{"compound": "BaCuTeF", "space_group": "P4/nmm", "method": "BLYP", "a [Å]": 4.529, "cell parameter along the c axis [Å]": 9.776, "lab value": "a = 4.43, c = 9.371 Å (cell quoted from ICSD entry 245624)"}
{"compound": "iridium(III) sulfide (Ir2S3)", "space_group": "Pbcn", "method": "OFR2", "a [Å]": 8.471, "cell length b [Å]": 6.015, "cell parameter along the c axis [Å]": 6.150}